| Compound | Space group | System | Method | Calculated band gap [eV] | experimental value |
|---|---|---|---|---|---|
| trigonal Nb2 O6 Sn1 | P-3m1, trigonal | at 2 GPa | PBE0@PBE | 2.87 | Nb2 O6 Sn1 (C2/c) at ambient pressure: optical gap 2.3 eV (powder, diffuse reflectance) |
| ScRh3B | Pm-3m | - | SCAN | 0.00 | - |
| tetragonal O1 Pb1 | P4/nmm, tetragonal | - | GW (G0W0@PBEsol) | 1.90 | band gap 1.9 eV (tetragonal, indirect) |
| Cd2SSe | P-4m2 | - | PBEsol+SOC | 0.60 | - |
| tetragonal Nb1 O4 Y1 | P-4m2, tetragonal | - | GW (G0W0@PBE) | 2.78 | Nb1 O4 Y1 (C2/c): band gap 4.4 eV (transmittance) |
| orthorhombic Ca1 O5 Pb1 Se1 Ti2 | Amm2, orthorhombic | - | HSEsol | 2.08 | - |
| triclinic Ag3 O4 V1 | P-1, triclinic | +1% biaxial strain in the (001) plane | DFT-r2SCAN | 1.15 | - |
| trigonal ordered W0.5Mo0.5S1.5Te0.5 | P3m1, trigonal | +3% biaxial strain in the (0001) plane, other dimensions held | PBE0@PBE | 1.18 | - |
| tetragonal F6 K2 Na1 Sc1 | P4/mmm, tetragonal | P4/mmm order with 67% unlike pairs | PBE0 | 8.11 | - |
| Ge2ZrSnO6 | R3m | at 3 GPa | DFT (LDA) | 2.23 | - |
| rhombohedral Cd1 Pb3 Te4 | R-3m, rhombohedral | - | B3LYP | 1.03 | - |
| zincblende GaAs | F-43m, cubic | -1.2% biaxial strain in the (110) plane | GW (G0W0@PBE) | 1.03 | unstrained GaAs (zincblende, F-43m): band gap 1.43 eV |
| cubic WO3 | - | -3% biaxial strain in the (110) plane | DFT (LDA) | 0.46 | unstrained WO3 (P21/c): band gap 2.7 eV |
| tetragonal Al1 La2 O6 Sc1 | P4/mmm, tetragonal | - | DFT-r2SCAN | 3.40 | - |
| rhombohedral Ta1 W4 | R-3m, rhombohedral | - | DFT-PBE | 0.00 | - |
| trigonal C1 Fe1 V1 | P3m1, trigonal | - | revPBE | 0.00 | - |